{"compound": "ScPtSn", "space_group": "P-62m", "method": "GGA-PBEsol", "average volume per atom [Å^3/atom]": 19.1, "experiment": "ScPtSn (P-62c): volume = 19.13 Å³/atom (diffraction)"}
{"compound": "CMo5N5Nb", "space_group": "Pm", "method": "r²SCAN", "average volume per atom [Å^3/atom]": 10.2}
{"compound": "Mo5Ta", "space_group": "C2/m", "method": "SOGGA", "average volume per atom [Å^3/atom]": 15.6}
{"compound": "Bi2Ir2STe", "space_group": "P21", "method": "HSE", "average volume per atom [Å^3/atom]": 21.4}
{"compound": "AuCa2Pt", "space_group": "P21/m", "method": "GGA-PBEsol", "average volume per atom [Å^3/atom]": 23.2}
{"compound": "ordered Zr0.5Ti0.5O2", "space_group": "P2/c", "method": "r²SCAN", "average volume per atom [Å^3/atom]": 10.6}
{"compound": "ordered Mg0.5Zn0.5S", "space_group": "Pmn21", "method": "GGA-PBEsol", "average volume per atom [Å^3/atom]": 20.8}
{"compound": "InNiO3", "space_group": "R3c", "method": "PET-OMat-S (machine-learned potential)", "average volume per atom [Å^3/atom]": 11.2}
{"compound": "delafossite CuO2Sc", "space_group": "R-3m", "method": "r²SCAN", "average volume per atom [Å^3/atom]": 12.7, "experiment": "volume = 12.75 Å³/atom (diffraction)"}
{"compound": "La3O6ScY2", "space_group": "C2/m", "method": "r²SCAN", "average volume per atom [Å^3/atom]": 20.4}
{"compound": "Al3Co2Zn", "space_group": "P4/mmm", "method": "r²SCAN", "average volume per atom [Å^3/atom]": 12.5}
{"compound": "BiIn2Sr", "space_group": "Pmmn", "method": "PET-OMAD-S (machine-learned potential)", "remark": "doubtful: it relaxed to a cell whose proportions differ from the given one's by over 8%", "average volume per atom [Å^3/atom]": 30.3}
{"compound": "HfO6Pd2", "space_group": "P-31m", "method": "r²SCAN", "average volume per atom [Å^3/atom]": 11.1}
{"compound": "AsNdOZn", "space_group": "P4/nmm", "method": "GGA-PBEsol", "average volume per atom [Å^3/atom]": 17.3}
{"compound": "CoNiRu", "space_group": "I4mm", "method": "MACE-MPA-0 (machine-learned potential)", "average volume per atom [Å^3/atom]": 12.0}
{"compound": "MnNi2O9Sr3", "space_group": "P-3m1", "method": "r²SCAN", "average volume per atom [Å^3/atom]": 11.0}